Q: What does DFT-r2SCAN give for a neutral N monovacancy (next to 1 Ga, 1 Si and 2 Zn) in Ga₂Zn₃Si₃N₈ (Cmm2, No. 35) (32-atom cell, from the pure elements)?
A: The formation enthalpy is 3.3 eV.

Q: What does MVS give for a NbScSi(100) slab (P4/nmm, No. 129) (9.6 Å film)?
A: The WF is 3.8 eV.

Task: estimate the WC result for Al₃PtTiTa (P6₃mc, No. 186).
Answer: reflectivity at 589 nm 54.36 %, real refractive index (589 nm) 3.518, optical constant k at λ = 589 nm 3.228, real refractive index (193 nm) 1.644 and optical constant k at λ = 193 nm 2.583

Q: What does revM11 give for H₂Cu₃O₂F₄ (P2₁/c, No. 14) (remark: not the ground state)?
A: The highest spin moment of any atom is 0.791 μB.

Task: estimate the BEEF-vdW result for a Zn₂BaSb₂(100) slab (P4/nmm, No. 129) (5.0 Å film) (remark: doubtful: it includes the strain energy of another functional's geometry).
Answer: surface energy per unit area 0.4 J/m^2

Q: What does DFT-r2SCAN give for a neutral Rb monovacancy in K2PtCl6-type rubidium hexachlorozirconate (36-atom cell, from the pure elements)?
A: The formation enthalpy is 6.0 eV.

Task: estimate the r²SCAN+D3(BJ) result for neutral antisite Ge on the Cu sublattice (site 2 of 4) in Al₂Cu₉Ge (P4/mmm, No. 123) (48-atom cell).
Answer: density of states N(E) averaged over approximately EF ± 0.4 eV 0.271 states/eV per atom

Q: What does PBEsol+DMFT give for Mo₂TaTi (P4mm, No. 99)?
A: The largest long-lived d-shell local moment in the paramagnetic state is 0.143 μB and the largest unscreened (instantaneous) d-shell local moment is 1.764 μB.

Q: What does DFT-HSE06 give for an AlZnTi₃(001) slab (Cmcm, No. 63) (7.8 Å film) (remark: doubtful: it includes the strain energy of another functional's geometry)?
A: The surface energy per unit area is 1.9 J/m^2.

Task: estimate the r²SCAN+rVV10 result for a neutral O monovacancy (site 1 of 2) in Cr₂CaSrO₈ (I4̄m2, No. 119) (36-atom cell, from the pure elements).
Answer: formation enthalpy 3.7 eV

Task: estimate the DFT-r2SCAN result for Zr2TiCo2Si3 (Cmc21).
Answer: mass per unit volume 6.074 g/cm^3, mean NN distance 2.418 Å, lattice parameter a 3.755 Å, lattice parameter b 9.930 Å, c-axis length 12.68 Å and average bond length from Zr to its 15 closest atoms 3.005 Å

Q: What does HISS+SOC give for the (010) surface of La5FeAg2 (Pbam) (12.2 Å film) (remark: doubtful: it includes the strain energy of another functional's geometry)?
A: The surface energy per unit area is 0.6 J/m^2.

Q: What does DFT-PBEsol give for K2Li2PbO4 (C2/m) (remark: doubtful)?
A: The directionally averaged hole effective mass (harmonic mean) is 2.824 m₀.

Q: What does DFT-PBEsol give for C15 Co₂Y?
A: The density of states N(E) averaged over approximately EF ± 0.4 eV is 1.257 states/eV per atom, the DOS spin polarization near EF is -45.23 % and the highest spin moment of any atom is 0.965 μB.

Q: What does DFT-r2SCAN give for neutral antisite Co on the Pt sublattice in Co₂PtPdGe₂ (P4mm, No. 99) (24-atom cell, from the pure elements)?
A: The formation enthalpy is 0.8 eV.

Q: What does DFT-PBEsol give for neutral antisite Ag on the Bi sublattice in Sr₂Ag₂PBi (P3m1, No. 156) (24-atom cell, from the pure elements)?
A: The formation enthalpy is 1.5 eV.

Q: What does DFT-PBEsol give for a Co₃Fe₂Mn(100) slab (Cmmm, No. 65) (8.3 Å film)?
A: The density of states N(E) averaged over approximately EF ± 0.2 eV is 1.193 states/eV per atom, the DOS spin polarization near EF is -30.10 % and the highest spin moment of any atom is 3.748 μB.

Task: estimate the BEEF-vdW result for Bi₂K₂RbCs₃ (P3m1, No. 156) (remark: doubtful: the average over energy may be far from the value at the Fermi level itself, and can even change the other way).
Answer: density of states N(E) averaged over approximately EF ± 0.4 eV 0.756 states/eV per atom

Task: estimate the HISS result for a neutral W monovacancy (next to 8 W) in Mo₂W₅Nb (I4/mmm, No. 139) (32-atom cell).
Answer: density of states N(E) averaged over approximately EF ± 0.4 eV 0.384 states/eV per atom

Task: estimate the WC result for GaAl₅Ag₁₂ (P6̄2m, No. 189) (remark: doubtful: it includes the strain energy of another functional's geometry).
Answer: alloy formation enthalpy from the P6̄2m parent compounds Ag₂Al and Ag₂Ga 0.909 meV per atom

Q: What does PET-MAD-S 1.6 (machine-learned potential) give for a substitutional Zr impurity at the Hf site in Co₇Hf₄Ge₆ (Im3̄m, No. 229) (1 in 8)?
A: The ΔE_sub is -0.1 eV.

Q: What does LC-ωPBE give for Gd substituting for Nb (site 2 of 2) in BiNbO4 (P-1) (1 in 4) (remark: doubtful)?
A: The calculated widest DOS gap near the Fermi level EF is 7.888 eV.
As measured, BiNbO4 (P-1) has an optical gap of 3.36 eV (at an unstated temperature, by diffuse reflectance, on a polycrystal).

Task: estimate the DFT-HSE06 result for an ordered InP₀.₂₅As₀.₇₅(010) slab (Pmn2₁, No. 31) (17.1 Å film).
Answer: mean NN distance 2.599 Å, height difference between the highest and lowest nuclei in the film 15.51 Å and shortest interatomic distance d_min 2.555 Å

Q: What does r²SCAN+SOC give for TlSe-type In₀.₅Ga₀.₅Se (remark: doubtful: it includes the strain energy of another functional's geometry)?
A: The formation enthalpy is -0.6 eV atom⁻¹.